MnSn(BO3)2 (R-3): theory against experiment

Net moment. Calculations give 0 μB/atom with r²SCAN+U, 0 μB/atom with r²SCAN, 0 μB/atom with GGA-PBE, 0 μB/atom with HSE06 and 0 μB/atom with PBE+U. Measurements give 0.502 μB (saturation moment per atom, powder, in a saturating field, 1.8 K, saturation magnetization in fields up to 14 T).

Density. Calculations give 4.78 g/cm³ with HSE06, 4.77 g/cm³ with r²SCAN+U, 4.8 g/cm³ with r²SCAN, 4.59 g/cm³ with PBE+U and 4.64 g/cm³ with GGA-PBE. Measurements give 4.81 g/cm³ (tusionite), 4.78 g/cm³ (tusionite, dolomite type, calculated from cell, X-ray) and 4.73 g/cm³ (tusionite).

Volume. Calculations give 10.52 Å³/atom with PBE+U, 10.09 Å³/atom with r²SCAN, 10.13 Å³/atom with r²SCAN+U, 10.12 Å³/atom with HSE06 and 10.42 Å³/atom with GGA-PBE. In the lab it is 10.15 Å³/atom (diffraction).

Lattice constant a. Calculations give 4.776 Å with r²SCAN and 4.835 Å with PBE+U. In the lab it is 4.781 Å (diffraction) and 4.768 Å (300 K, powder X-ray diffraction).

Lattice constant c. Calculations give 15.58 Å with PBE+U and 15.31 Å with r²SCAN. Experiment gives 15.312 Å (300 K, powder X-ray diffraction).